half-Heusler LuNiSb (F-43m): calculated and measured properties

Volume. Measurements give 20.04 Å³/atom (diffraction). Calculations give 19.66 Å³/atom with PET-OMat-S+D3(BJ) (machine-learned potential), 19.71 Å³/atom with DFT-PBEsol, 20.11 Å³/atom with optB86b-vdW, 19.84 Å³/atom with r²SCAN+rVV10, 21.51 Å³/atom with BLYP, 20.1 Å³/atom with DFT-r2SCAN, 20.17 Å³/atom with PBE+U, 19.53 Å³/atom with AM05, 20.41 Å³/atom with MACE-MPA-0 (machine-learned potential), 20.9 Å³/atom with LAK, 20.4 Å³/atom with PET-OMat-S (machine-learned potential), 20.53 Å³/atom with SevenNet-0 (machine-learned potential), 18.97 Å³/atom with DFT (LDA) and 20.63 Å³/atom with DFT-PBE.

Transverse speed of sound. Measurements give 2.585 km/s (polycrystal, 295 K, ultrasonic pulse measurement). Calculations give 2.654 km/s with PET-OMat-S (machine-learned potential), 2.604 km/s with DFT-PBEsol, 2.341 km/s with PET-OMAD-S (machine-learned potential), 2.523 km/s with AM05+U, 2.523 km/s with DFT-PBE, 1.914 km/s with SevenNet-0 (machine-learned potential), 2.65 km/s with DFT-r2SCAN and 2.67 km/s with PET-OMat-S+D3(BJ) (machine-learned potential).

Lattice thermal conductivity at 300 K. Measurements give 5.9 W/(m K) (thermal conductivity, polycrystal, 300 K, less the electrons' part, laser flash). Calculations give 11.21 W/(m K) with Boltzmann equation in r²SCAN, 11.1 W/(m K) with DFT-r2SCAN, 8.393 W/(m K) with PET-OMAD-S (machine-learned potential), 10.71 W/(m K) with PET-OMat-S (machine-learned potential), 10.84 W/(m K) with Boltzmann equation in the hybrid HSE06, by the Boltzmann equation in HSE06 and 12.21 W/(m K) with DFT-PBEsol.